{"compound": "ordered Cd0.75Hg0.25Se", "space_group": "R3m, #160", "method": "r²SCAN0", "calculated band gap [eV]": 1.75}
{"compound": "CaMnF6", "space_group": "R-3m", "method": "r2SCAN", "remark": "without LO-TO splitting", "highest phonon wavenumber at q = 0 (without LO–TO splitting) [cm^-1]": 648}
{"compound": "ordered Sn0.875Si0.125", "space_group": "R3m, #160", "system": "biaxial ε∥ = +1.5%, (11-20) plane", "method": "PET-OMAD-S (machine-learned potential)", "min. optical phonon freq. at Γ (imag. as negative) [cm^-1]": 26.14}
{"compound": "Na2RbAs", "space_group": "Fm-3m, #225", "method": "SevenNet-l3i5 (machine-learned potential)", "min. optical phonon freq. at Γ (imag. as negative) [cm^-1]": 74.13}
{"compound": "PtLi2O3", "space_group": "C2/m, #12", "experimental value": "band gap = 2.3 eV (UV-visible reflectance)", "method": "r2SCAN", "calculated Eg (direct) [eV]": 2.442}
{"compound": "PdSe", "space_group": "P4_2/mmc, #131", "system": "pressurized to 6 GPa", "method": "PBEsol", "dilatation ΔV/V [%]": -6.380}
{"compound": "CsHSe", "space_group": "P2_1/m, #11", "experimental value": "CsHSe (Pm-3m): formation enthalpy = -36.7 kcal/mol (298 K)", "method": "SG4", "E_form [eV per atom]": -0.67}
{"compound": "Cd3MgS2Se2", "space_group": "R3m, #160", "system": "biaxial ε∥ = -2%, (0001) plane", "method": "HSE06", "strain along the (0001) plane normal [%]": 1.601}
{"compound": "Zn2AgMg", "space_group": "P4/mmm, #123", "method": "r2SCAN", "E_form [eV per atom]": -0.06}
{"compound": "PdSiS4", "space_group": "P-1, #2", "method": "PET-OMAD-S+D3(BJ) (machine-learned potential)", "average volume per atom [Å³/atom]": 17.0}
{"compound": "AgInC4N4", "space_group": "P-43m", "system": "at 6 GPa", "method": "HSE06", "calculated band gap [eV]": 5.55}
{"compound": "In2Ni4Ti4SbP", "space_group": "I-4, #82", "method": "HSE06", "calculated Eg (direct) [eV]": 0.607}